Simulation summary

DD-RSH-CAM predicts that P substituting for N in CsC2N2I3 (Pmmn) (1 in 8) has a computed widest gap in the density of states around E_F of 5.420 eV and a computed E_LUMO − E_HOMO of 5.420 eV. r²SCAN predicts that C2 Na1 O2 (P2_1/c) has a computed widest gap in the density of states around E_F of 2.893 eV and a computed E_LUMO − E_HOMO of 2.893 eV. PBEsol gives Ba3 Cl2 In2 O5 (I4/mmm) a computed widest gap in the density of states around E_F of 1.652 eV and a computed E_LUMO − E_HOMO of 1.652 eV. DD-PBE0 gives Si substituting for P in Cd3PI3 (Pm) (1 in 4) (remark: doubtful) a computed widest gap in the density of states around E_F of 0.937 eV. HSE06 gives Ni_Cu in Ba2 Cd2 Cu2 S5 (C2/m) (1-in-6 replacement) a computed widest gap in the density of states around E_F of 2.270 eV, a computed E_LUMO − E_HOMO of 2.270 eV, a total spin moment per cell of 1 μB and a maximum atom-resolved spin moment of 0.889 μB. In experiments on undoped Ba2 Cd2 Cu2 S5 (C2/m), the band gap is 2.21 eV (UV-vis diffuse reflectance). HSE06+D3(BJ) gives tellurantimony (antimony telluride) a computed widest gap in the density of states around E_F of 0.358 eV and a computed E_LUMO − E_HOMO of 0.358 eV. Experimentally, it has a band gap of 0.3 eV (rhombohedral). HSE06 predicts that Ag_Mg in Ca1 Mg1 O6 Ti2 (R3) (1-in-4 replacement) has a computed widest gap in the density of states around E_F of 2.917 eV, a computed E_LUMO − E_HOMO of 1.175 eV, a total spin moment per cell of 1 μB and a maximum atom-resolved spin moment of 0.516 μB. r²SCAN predicts that Ge_Si in Ga2 Si1 Te1 (I-42d) (1-in-8 replacement) has a computed widest gap in the density of states around E_F of 1.036 eV and a computed E_LUMO − E_HOMO of 1.036 eV. OFR2 gives a neutral In vacancy (site 3 of 4) in In4GaAl3Sb8 (P1) (32-atom cell) a computed widest gap in the density of states around E_F of 0.448 eV and a computed E_LUMO − E_HOMO of 0.000 eV. HSE03 gives Ga1 In7 Se4 Te4 (Pm) a computed widest gap in the density of states around E_F of 0.639 eV and a computed E_LUMO − E_HOMO of 0.639 eV. HSE06 gives Ag_Cu in Cu1 Na1 S3 Zr1 (Cmcm) (1-in-6 replacement) a computed widest gap in the density of states around E_F of 1.508 eV and a computed E_LUMO − E_HOMO of 1.508 eV. When undoped Cu1 Na1 S3 Zr1 (Cmcm) is measured, the band gap is 1.4 eV (powder, diffuse reflectance). TASK predicts that Cs1 La1 Te2 (P6_3/mmc) has a computed widest gap in the density of states around E_F of 2.971 eV and a computed E_LUMO − E_HOMO of 2.971 eV. r²SCAN gives neutral V_Al (site 2 of 2) in ordered Ga0.25Al0.75N (P-4m2) (calculated in a cell of 32 atoms) a computed widest gap in the density of states around E_F of 1.388 eV and a computed E_LUMO − E_HOMO of 0.770 eV. In experiments on Ga0.25Al0.75N (alloy, P63mc), the band gap is 5.2 eV (film, doped, 295 K, photoluminescence). DD-RSH-CAM gives S_Se in YSeF (yttrium fluoroselenide) (Pnma) (1-in-8 replacement) a computed widest gap in the density of states around E_F of 3.956 eV and a computed E_LUMO − E_HOMO of 3.956 eV. DD-PBE0+SOC gives Mg_Cd (site 2 of 2) in Cd2 Hg1 Se3 (R3) (1-in-8 replacement) a computed widest gap in the density of states around E_F of 0.769 eV and a computed E_LUMO − E_HOMO of 0.769 eV. vdW-DF3-opt2 gives In2B25P27 (Imm2) (close pair) a computed widest gap in the density of states around E_F of 0.354 eV and a computed E_LUMO − E_HOMO of 0.354 eV. HSE12s gives neutral V_In (site 1 of 3) in ordered In0.6Ga0.4N (Cm) (calculated in a cell of 30 atoms) (remark: doubtful) a computed widest gap in the density of states around E_F of 0.596 eV and a computed E_LUMO − E_HOMO of 0.596 eV. AM05 gives neutral V_O (site 2 of 4) in Ba1 Ca1 O6 Sn2 (Pmn2_1) (calculated in a cell of 40 atoms) a computed widest gap in the density of states around E_F of 0.884 eV and a computed E_LUMO − E_HOMO of 0.884 eV. HSE06 gives Ge_Al in Al1 As5 Ga6 Sb2 (R3m) (1-in-4 replacement) a computed widest gap in the density of states around E_F of 0.342 eV and a computed E_LUMO − E_HOMO of 0.000 eV. LDA predicts that Li_K in KNaNb2O6 (potassium sodium niobate) (Pm) (1-in-4 replacement) has a computed widest gap in the density of states around E_F of 1.651 eV and a computed E_LUMO − E_HOMO of 1.651 eV. HSE06 gives neutral V_Gd in Gd2 O4 Sr1 (Fd-3m) (calculated in a cell of 28 atoms) a computed widest gap in the density of states around E_F of 3.747 eV, a computed E_LUMO − E_HOMO of 0.269 eV, a total spin moment per cell of 46 μB and a maximum atom-resolved spin moment of 6.850 μB. HSE06 predicts that Ga3 In4 Sb7 (I-4m2) has a computed widest gap in the density of states around E_F of 0.349 eV and a computed E_LUMO − E_HOMO of 0.349 eV. PBEsol predicts that Se_S (site 2 of 6) in Bi1 K1 P2 S6 (P2_1) (1-in-24 replacement) has a computed widest gap in the density of states around E_F of 2.191 eV and a computed E_LUMO − E_HOMO of 2.191 eV. In the lab, undoped Bi1 K1 P2 S6 (P21) shows a band gap of 2.3 eV (powder, 295 K, UV-vis diffuse reflectance). HSE06 gives SiC (silicon carbide) (P3m1) a computed widest gap in the density of states around E_F of 2.669 eV and a computed E_LUMO − E_HOMO of 2.669 eV. As measured, SiC (6H, P63mc) has a band gap of 3.0 eV (indirect). r²SCANh predicts that rhombohedral aluminum carbide has a computed widest gap in the density of states around E_F of 2.259 eV and a computed E_LUMO − E_HOMO of 2.259 eV. In the lab, it shows a band gap of 3.0 eV (approximate value). r²SCAN gives Sb substituting for Si (site 5 of 5) in CaSi2O5 (P-1) (1 in 8) a computed widest gap in the density of states around E_F of 2.521 eV and a computed E_LUMO − E_HOMO of 1.012 eV. HISS predicts that Na2CaP2O7 (P-1) has a computed widest gap in the density of states around E_F of 7.893 eV and a computed E_LUMO − E_HOMO of 7.893 eV. HISS gives neutral V_Gd (site 2 of 4) in Gd2Ge2O7 (gadolinium pyrogermanate) (P1) (calculated in a cell of 44 atoms) (remark: doubtful) a computed widest gap in the density of states around E_F of 2.770 eV, a computed E_LUMO − E_HOMO of 1.162 eV, a total spin moment per cell of 48 μB and a maximum atom-resolved spin moment of 6.949 μB. optB88-vdW gives AgHgSBr (Pmma) a computed widest gap in the density of states around E_F of 1.287 eV and a computed E_LUMO − E_HOMO of 1.287 eV. DD-r²SCANH gives ordered Ge0.5Si0.5O2 (P222_1) a computed widest gap in the density of states around E_F of 9.379 eV and a computed E_LUMO − E_HOMO of 9.379 eV. DD-r²SCANH predicts that W2S3Te (P2/m) has a computed widest gap in the density of states around E_F of 1.101 eV and a computed E_LUMO − E_HOMO of 1.101 eV. LDA predicts that Ir_Ca in titanite-type CaGe2O5 (C2/c) (1-in-4 replacement) (remark: doubtful) has a computed widest gap in the density of states around E_F of 1.354 eV.